At the LDA level, P-site As in molybdenum phosphide (MoP) (P3m1) (1 in 18) shows a substitutional energy of 1.11 eV.
According to GGA-PBEsol, the (100) face of Cd₂SeTe (P4/nmm) (4.2 Å film) has a surface energy per unit area of 0.34 J m-2.
According to GGA-PBE, gallium antimonide (GaSb) (I4̄m2) has a near-Fermi-level density of states (DOS, window half-width ≈ 0.2 eV) of 0.404 states/eV per atom and a mean Fermi velocity ⟨vF⟩ of 11.86 10⁵ m/s.
According to AM05, Sn-site P (next to 1 Ge and 3 Sn) in SnGe₃ (P3m1) (16.7% P) has a near-Fermi-level density of states (DOS, window half-width ≈ 0.4 eV) of 0.188 states/eV per atom.
According to r2SCAN+D4, the neutral Al vacancy (site 3 of 6) in GaAl₆P₅As₂ (R3m) (42-atom cell) (remark: doubtful: the moment doesn't fit the electron count, so bands are partly filled on this k-mesh) has a total spin moment ms of the cell of 2.898 μB and a maximum spin magnetic moment on a single atom of 0.333 μB.
At the GGA-PBEsol level, Lu2GeSiO7 (Cm) (remark: doubtful) shows a harmonic mean of the directional hole effective masses of 3.058 m0.
At the GGA-PBE level, the neutral O vacancy in rutile iridium dioxide (24-atom cell, O-rich) shows a ΔEf of 3.29 eV.
At the GGA-PBEsol level, Hg₄S₂SeTe (Cm) shows an enthalpy of formation of -0.15 eV atom⁻¹.
At the GGA-PBE level, the (10-11) surface of trigonal Te (P3121) (11.6 Å film) shows a surface energy per unit area of 0.46 J m-2.
According to GGA-PBE, a neutral Ge vacancy (site 2 of 2) in HfGe2SiO8 (P2) (24-atom cell, from the pure elements) has a ΔEf of 9.79 eV.
At the r²SCAN level, MnB2 (P6/mmm) shows a near-Fermi-level density of states (DOS, window half-width ≈ 0.4 eV) of 0.140 states/eV per atom and a maximum spin magnetic moment on a single atom of 3.048 μB. Experiment gives it an ordered moment of 2.6 μB (for Mn, by neutron diffraction).
According to LDA, a (101̄0) surface slab of zinc(II) sulfide (ZnS) (about 10 Å thick, with Se for the outermost S) has an E_vac − E_CBM of 4.16 eV.
At the PET-OMat-S (machine-learned potential) level, ZrNbN₂ (Pmma) shows a modulus of rigidity (Hill average) of 136.6 GPa, a Young's modulus (Voigt–Reuss–Hill average) of 349.8 GPa and a ν_VRH of 0.280.
At the GGA-PBE level, the (112̄0) face of Sn₂GeSi (R3m) (8.7 Å film, hydrogen-capped) shows a distance between the slab's top and bottom atomic planes, not counting H of 6.494 Å and a smallest separation between two non-hydrogen atoms of 2.407 Å.
At the WC level, the (111) surface of L12 Ni3Fe (Pm-3m) (8.2 Å film) (remark: doubtful: it includes the strain energy of another functional's geometry) shows a surface energy per unit area of 2.61 J m-2.
At the r²SCAN level, Sr4MgZnN4 (Cmmm) shows a volume of 19.6 Å³ per atom.